First-principles data

DFT (PBE) predicts that B1 gallium nitride has a ν$_{VRH}$ of 0.226, a longitudinal sound velocity v$_l$ (polycrystalline) of 7.432 km/s, a polycrystalline transverse sound velocity of 4.423 km/s and an elastic-constant Debye temperature T$_D$ of 682.2 K. Measurements on GaN (P63mc) find a Poisson's ratio of 0.23 (biaxial strain, survey of literature data, x-ray lattice strain), a transverse speed of sound of 4.444 km/s (single crystal, average of measured single-crystal elastic constants) and a Debye temperature of 600 K (298 K). Measurements on GaN (wurtzite, P63mc) find a longitudinal speed of sound of 8 km/s.

PET-OMat-S (machine-learned potential) predicts that Rb$_4$Au$_6$S$_5$ (P31m, No. 157) has an isotropic shear modulus μ (Hill approximation) of 3.32 GPa, a modulus of elasticity (Hill average) of 8.94 GPa, an elastic stiffness coefficient c$_{11}$ of 14.82 GPa, an elastic stiffness coefficient c$_{12}$ of 9.43 GPa, an elastic stiffness coefficient c$_{13}$ of 6.95 GPa and an elastic stiffness coefficient c$_{33}$ of 12.11 GPa.

EAM (force field) gives FeCu$_2$ (Fm-3m, No. 225) an elastic stiffness coefficient c$_{11}$ of 105.3 GPa, an elastic stiffness coefficient c$_{12}$ of 114.1 GPa and an elastic stiffness coefficient c$_{44}$ of -14.07 GPa.

revPBE predicts that CaTiAsBr (Pmm2, No. 25) has a calculated E$_g$ of 0.00 eV.

DFT (PBE) gives Ta$_4$Si$_3$Ge (Pmmm, No. 47) a ΔH$_f$ of -0.18 eV per atom.

DFT-LDA gives Zn$_8$S$_7$Se (P3m1, No. 156) a V/N of 18.8 A^3/atom.

SevenNet-0 (machine-learned potential) predicts that B2 ScPt (Pm-3m) has a longitudinal sound velocity v$_l$ (polycrystalline) of 3.610 km/s, a polycrystalline transverse sound velocity of 0.873 km/s and an elastic-constant Debye temperature T$_D$ of 113.0 K. In experiments on it, the Debye temperature is 227 K (CsCl type, calorimetric, extrapolated to 0 K).

r2SCAN meta-GGA gives YSiGeNbO$_8$ (I-4m2, No. 119) a V/N of 11.5 A^3/atom.

EAM (force field) predicts that Fe$_3$Co$_2$ (I4/mmm, No. 139) has an isotropic shear modulus μ (Hill approximation) of 71.05 GPa, a modulus of elasticity (Hill average) of 188.8 GPa, an elastic stiffness coefficient c$_{11}$ of 221.9 GPa, an elastic stiffness coefficient c$_{12}$ of 164.2 GPa, an elastic stiffness coefficient c$_{13}$ of 164.4 GPa and an elastic stiffness coefficient c$_{33}$ of 224.2 GPa.

rev-vdW-DF2 gives h-BN (P63/mmc) (at 1.5 GPa) a calculated E$_g$ (direct) of 3.366 eV. In experiments on BN (hexagonal (layered), P63/mmc), the smallest direct gap is 6.42 eV (film, 300 K, photocurrent excitation spectroscopy).

PET-OMat-S+D3(BJ) (machine-learned potential) gives Hf$_3$SSe$_5$ (R3, No. 146) (+1% biaxial strain parallel to (0001)) a V/N of 24.2 A^3/atom.

DFT (PBE) predicts that ilmenite-type zinc metagermanate (R-3, No. 148) (-0.5% biaxial strain parallel to (10-10)) has a lattice constant c of 13.98 Å, a mass density of 6.027 g/cm^3, a mean NN distance of 1.924 Å, a min. Zn–1NN distance of 2.010 Å, a longest Zn bond length in the first coordination shell of 2.018 Å and an out-of-plane strain normal to (10-10) of 0.406 %. In experiments on ZnGeO3 (ilmenite type, high-pressure phase, R-3), a = 4.957, c = 13.86 Å.